DFT results

Task: estimate the DFT (PBEsol) result for the (010) surface of NaMn3O6 (space group C2/m) (12.6 Å film).
Answer: largest spin moment on one atom 3.116 μB

Task: estimate the DFT-LDA result for NaFeS$_2$O$_8$ (space group #12) (remark: not the ground state).
Answer: largest spin moment on one atom 4.143 μB

Task: estimate the HSE06 hybrid DFT result for FeBiSbF$_8$ (space group #8).
Answer: largest spin moment on one atom 3.617 μB and energy of mixing from FeBi2F8 and FeSb2F8 in the C2/m structure 11.43 meV/atom

Q: What does PBE0 give for the neutral Ag vacancy in Rb$_2$AgBr$_3$ (space group #62) (48-atom cell)?
A: The largest spin moment on one atom is 0.133 μB.

Q: What does HSE06 hybrid DFT give for FeN$_2$ (space group #58)?
A: The largest spin moment on one atom is 0.004 μB.

Q: What does HSE06 hybrid DFT give for the RbNa$_2$NiO$_2$ (100) surface (space group #139) (9.3 Å film)?
A: The largest spin moment on one atom is 0.950 μB.

Task: estimate the r2SCAN meta-GGA result for the Cu$_2$FeAlO$_4$ (10$\bar{1}$0) surface (space group #164) (7.3 Å film).
Answer: largest spin moment on one atom 3.978 μB

Task: estimate the GAM result for NaMnGe$_2$O$_6$ (space group #15).
Answer: largest spin moment on one atom 3.814 μB
Experimentally, NaMnGe2O6 (C2/c) has an ordered moment of 1.92 μB (for Mn, 3 K, neutron powder diffraction).